First-principles data

formula; symmetry; case; method; remark; result; measured
C1 Cl1 La2; #166; (11-20) face, 5.7-Å-thick slab; PBE; doubtful: it includes the strain energy of another functional's geometry; surface energy 1.05 J/m²; -
MoN; P63/mmc; (11-20) surface, 4.3 Å film; PBEsol; -; work function 3.92 eV; MoN (phase not stated): work function 5.33 eV (capacitor top electrode material)
c-BN; -; (110) face, 11.5-Å-thick slab; r²SCAN+rVV10; -; ionization potential 6.93 eV; -
Al3 As5 In2; #8; tin atom occupying an indium lattice site, substitution level 1/6; PBEsol; -; "lattice constant a 7.112 Å; lattice constant b 20.91 Å; lattice constant c 4.115 Å; mean distance from the doped site to its 4 nearest neighbours 2.662 Å; change in volume per atom 0.765 %"; -
RuNi2Al3; Cmmm; (100) surface, 8.1 Å film; r2SCAN; -; "mean distance to the nearest neighbour 2.465 Å; distance between the film's outermost nuclei 6.255 Å; shortest distance between two atoms 2.421 Å"; -
In1 S2 Se2 Ta1; #6; -; PBE+D3(BJ); -; mean spacing of the layers 5.804 Å; -
B1 La1 Rh3; #221; -; PW91; doubtful; density of states within about 0.4 eV of the Fermi level 0.560 states/eV per atom; -
Al5 As4 P1; #160; (11-20) face, 8.0-Å-thick slab; PBE+D3; -; calculated smallest direct gap 1.482 eV; -
Hf1 O8 Ti1 Zr2; #21; neutral titanium interstitial, 36-site supercell, all Δμ = 0 relative to the elemental phases; LDA; doubtful: it includes the strain energy of another functional's geometry; defect formation energy 0.44 eV; -
Ti6AlTlN2; Fm-3m; -; LDA; doubtful; density of states within about 0.4 eV of the Fermi level 1.028 states/eV per atom; -
K1 Lu1 S2; #166; (11-20) face, 8.0-Å-thick slab; HSE06@PBE; -; calculated band gap 3.66 eV; K1 Lu1 S2 (R-3m): optical gap 4.03 eV (at room temperature, by photoluminescence excitation, on Eu-doped single-crystalline platelets)
O4 Sn1 Zr1; #164; -; PBE+D3(BJ); -; "lattice constant a 3.246 Å; lattice constant c 9.136 Å"; -